Computed values

We ran HSE06 on monoclinic Rb₂HgGe (space group C2/m) and found that its calculated least direct gap is 0.55 eV.
We ran r²SCAN on MnBe2As2 (space group P-3m1) and found that its formation energy is -0.26 eV per atom.
We ran r²SCAN on Zn2OSe (space group I-42d) and found that its density is 5.71 g/cm³, its energy above competing phases is 102 meV/atom and its cohesive energy is 3.22 eV/atom.
We ran r²SCAN on cubic Fe₂VSi (space group Fm3̄m) and found that its density is 7.10 g/cm³, its energy above competing phases is -20 meV/atom, its cohesive energy is 5.03 eV/atom and its states at Fermi level is 0.36 per eV per atom.
We ran r²SCAN on trigonal Ni₂SiO₆ (space group P3̄1m) and found that its bulk modulus is 283 GPa.
When a (101)-oriented surface of tetragonal manganese germanium nitride (space group I4̄2d) is calculated with r²SCAN, the surface energy is 2.24 J/m².
When a (110)-oriented surface of triclinic CuIn₃Se₅ (space group P1) is calculated with r²SCAN+rVV10, the surface energy is 0.57 J/m².
We ran Boltzmann equation in r²SCAN on monoclinic SrLa₂Nb₂WO₁₂ (space group C2/c) and found that its share of the lattice thermal conductivity that is tunnelling between modes at 600 K by the Boltzmann equation in r2SCAN is 46.32 %, its mean width of the phonons, as a share of their frequency, at 600 K by the Boltzmann equation in r2SCAN is 5.56 % and its mean lattice thermal conductivity in r2SCAN at 600 K is 1.54 W/(m K).
When monoclinic Ca₂HfTaO₆ (space group P2₁/c) is calculated with r²SCAN, the magnetic moment is 0.00 μB per atom.
We ran r²SCAN+rVV10 on trigonal La₄Mg₂N₄S (space group P3̄m1) and found that its least plasma energy over polarisations is 0.23 eV, its ratio of the second-greatest to the greatest of the three principal plasma energies is 1, its share of sunlight that a flat surface absorbs is 58 %, its transmittance of daylight through a film 200 nm thick is 22 %, its plasmonic quality −ε1/ε2 at 555 nm is 0.00 and its reflectance at 555 nm is 10 %.
When trigonal Tb₈P₂S₇ (space group P3̄1m) is calculated with r²SCAN, the formation energy is -2.29 eV per atom.
We ran r²SCAN on CaBeP2 (space group P21/m) (no spin) and found that its density is 2.65 g/cm³ and its cohesive energy is 4.03 eV/atom.
We ran r²SCAN on Si7P9H3 (space group P3) and found that its formation energy is -0.01 eV per atom.
We ran PBEsol on trigonal CaLa₄Ti₄O₁₅ (space group P3̄c1) and found that its formation energy is -3.39 eV per atom.
When the (0001) surface of LiAu2 (space group R-3m) is calculated with r²SCAN+rVV10, the surface energy is 0.83 J/m².
We ran r²SCAN on monoclinic Hf₆BC₅ (space group C2/m) and found that its density is 12.44 g/cm³, its energy above competing phases is 88 meV/atom, its cohesive energy is 7.84 eV/atom and its states at Fermi level is 0.22 per eV per atom.
When Ge3N4 (phase not stated) is measured, the density is 5.25 g/cm³ (300 K). When cubic trigermanium tetranitride (space group I4̄3d) is calculated with r²SCAN, the density is 5.77 g/cm³, the energy above competing phases is 58 meV/atom and the cohesive energy is 4.50 eV/atom.
We ran r²SCAN+rVV10, averaged at 300 K on tetragonal ZnIn₂O₂F₄ (space group P4₂/mnm) and found that its mean hole mass is 3.00 mₑ.
When tetragonal AgAuGa₂Te₄ (space group I4̄) is calculated with HSE06, the calculated least direct gap is 0.75 eV.
We ran HSE06 on orthorhombic distrontium silicide (space group Pnma) and found that its calculated least direct gap is 0.82 eV.
When a (210)-oriented surface of orthorhombic HfTi₂O₆ (space group Pbcn) is calculated with r²SCAN, the surface energy is 1.30 J/m².
When cubic cadmium(II) selenide (space group F4̄3m) (wavelength: 630, thickness: 500, diameter: 5, bias: 0, gap: G0W0, bands: semilocal) is calculated with G0W0@r²SCAN, with r²SCAN's spin-orbit correction, the calculated band gap in the photodiode is 1.53 eV.
As measured, AlN (F-43m) has a highest zone-centre phonon of 646 cm⁻¹ (film, infrared spectroscopic ellipsometry). We ran r²SCAN on trigonal aluminium nitride (space group P3m1) (remark: without LO-TO splitting) and found that its highest zone-center phonon is 908 cm⁻¹.
When trigonal KMn₂FeO₆ (space group P3̄1m) is calculated with r²SCAN+U, the calculated least direct gap is 2.71 eV.
We ran a learned potential, Reuss's bound at 300 K, on a structure that the potential relaxed and DFT didn't on Li2VO3 (space group C2/c) and found that its Reuss bulk modulus at 300 K by a learned potential is 83.0 GPa.
We ran r²SCAN on a (210)-oriented surface of tetragonal PrRu₄B₄ (space group P4₂/n) and found that its surface energy is 2.30 J/m².
When monoclinic Zn₄SiO₆ (space group P2₁) is calculated with r²SCAN, the least principal strain coefficient in a field along the polar axis is -6.4 pC/N, the largest coupling of a shear thickness vibration is 12.4 %, the largest transverse coefficient e31,f of a clamped film is 0.96 C/m² and the largest harvesting figure e31,f²/ε is 12.8 GPa.
We ran PBEsol on tetragonal Ti₄Re₃ (space group I4/mmm) and found that its density is 11.84 g/cm³, its energy above competing phases is 36 meV/atom and its states at Fermi level is 0.91 per eV per atom.
When InSn4Sb7 (space group P3m1) is calculated with r²SCAN+rVV10, the bulk modulus is 42 GPa.
We ran r²SCAN on CaCdZnSb2 (space group P3m1) and found that its density is 5.61 g/cm³, its energy above competing phases is 27 meV/atom and its cohesive energy is 2.49 eV/atom.
When beta′-molybdic anhydride (temperature: 900, bands: hse06, carriers: electrons, doping: 19) is calculated with strained cells' levels (r²SCAN, without spin-orbit coupling), the electrons' deformation potential is 5.6 eV.
We ran r²SCAN on MgCdSi2As2P2 (space group P1) and found that its volume is 22.2 Å³ per atom.